DFT results

| compound | space group | case | method | remark | result | measured |
|---|---|---|---|---|---|---|
| Pt | Fm-3m | biaxially strained by +0.75% in the (111) plane | optB86b-vdW | - | volume per atom 15.5 Å³ per atom | unstrained Pt (Fm-3m): volume 15.09 Å³/atom (diffraction) |
| β-O3Te | - | +1% [0001] uniaxial strain | MACE-MPA-0 (machine-learned potential) | - | energy relative to the unstrained structure 0.613 meV per atom; stress along the uniaxial loading direction (positive for tension) 1.634 GPa | - |
| CdMgS2Te3Zn3 | Cm | - | r²SCAN | - | ΔE_f -0.83 eV atom⁻¹ | - |
| ClHN2Sr4 | R-3m | - | r²SCAN+D3(BJ)-ATM | - | static relative permittivity 15.5 | - |
| GeMo2N | P6_3/mmc | - | r²SCAN | - | density of states N(E) averaged over approximately E_F ± 0.2 eV 1.063 states/eV per atom | - |
| Cu4MnSe4 | I-42m | at 4 gigapascals | PBEsol | - | calculated band gap 0.00 eV | - |
| Ca5Pd | P-62m | - | HSE06 | - | volume per atom 34.9 Å³ per atom | - |
| AgNb5 | P4/mmm | at the lattice parameters of Nb5Cu | LDA | - | density of states N(E) averaged over approximately E_F ± 0.2 eV 0.906 states/eV per atom | - |
| AlGa3P3Sb | Amm2 | - | PBEsol | - | VRH shear modulus G 42.50 GPa; E_Hill 106.6 GPa; Poisson's ratio (Voigt–Reuss–Hill average) 0.254; H_V (empirical estimate) 6.418 GPa; polycrystalline longitudinal sound velocity 5.528 km/s; v_t (polycrystal) 3.175 km/s | - |
| GaMnSn | I4mm | +1.5% (001) biaxial strain, out-of-plane dimension fixed | PBEsol+DMFT | - | calculated band gap 0.00 eV | - |
| CuW3 | Immm | - | LDA | - | calculated band gap 0.00 eV | - |
| B2GaNSb2 | P3m1 | at the lattice parameters of GaB2NAs2 | HSE06 | - | density of states N(E) averaged over approximately E_F ± 0.2 eV 0.034 states/eV per atom | - |
| SrCaCdGa | F-43m | - | HSEsol | - | density of states N(E) averaged over approximately E_F ± 0.2 eV 0.488 states/eV per atom; average electron speed at the Fermi level 7.815 10⁵ m/s; VRH shear modulus G 21.08 GPa; E_Hill 52.60 GPa; elastic stiffness constant C11 49.18 GPa; elastic stiffness constant C12 27.56 GPa | - |
| AlN3Y2 | P-3m1 | at the lattice parameters of Sc2AlN3 | PBEsol | - | elastic stiffness constant C33 593.8 GPa; elastic stiffness constant C44 231.8 GPa; Poisson's ratio (Voigt–Reuss–Hill average) 0.292; polycrystalline longitudinal sound velocity 9.572 km/s; v_t (polycrystal) 5.190 km/s; Debye temperature (elastic) 794.1 K | - |
| Ga2Mg3Rh | Immm | -2% [100] uniaxial strain | optB86b-vdW | - | density of states N(E) averaged over approximately E_F ± 0.2 eV 0.466 states/eV per atom | - |
| Br3Cl3GeRbSc | P1 | - | r²SCAN | - | volumetric mass density 2.997 g/cm3; mean nearest-neighbour (NN) spacing 2.648 Å; lattice constant a 6.896 Å; b 6.911 Å; lattice parameter c 7.365 Å; average distance from Cl to its 2 nearest neighbors 2.588 Å | - |
| HfCo2Cu | P4/mmm | - | PET-OMat-S (machine-learned potential) | without LO-TO splitting | highest-frequency Γ mode without LO–TO splitting 238 cm^-1 | - |
| CsRbAuI | F-43m | - | OFR2 | - | orientationally averaged effective hole mass (harmonic average) 0.964 m₀ | - |
| Ba2CrMgO6 | I4/mmm | at the lattice parameters of Sr2MgCrO6 | OFR2 | - | calculated band gap 0.53 eV | - |
| V2CuGa | P4/mmm | - | HSE06 | - | incompressibility 175 GPa | - |
| Mg2O3Zn | I4/mmm | +2.4% [110] uniaxial strain | AM05 | - | energy relative to the unstrained structure 3.408 meV per atom; stress along the uniaxial loading direction (positive for tension) 4.724 GPa | - |
| 2Ha-Se2Ta | - | +1.6% [1-100] uniaxial strain | rVV10 | - | density of states N(E) averaged over approximately E_F ± 0.2 eV 0.871 states/eV per atom; energy relative to the unstrained structure 2.249 meV per atom; stress along the uniaxial loading direction (positive for tension) 1.977 GPa | - |
| TaIrGe | P-62m | - | LDA | - | density of states N(E) averaged over approximately E_F ± 0.2 eV 0.798 states/eV per atom | - |
| scheelite-type YAsO4 | I41/a | - | G0W0+BSE | - | electron–hole binding energy of the lowest direct excitonic state 0.985 eV; energy of the lowest optically active exciton 6.611 eV; 589 nm refractive index with excitonic contributions included 1.882 | - |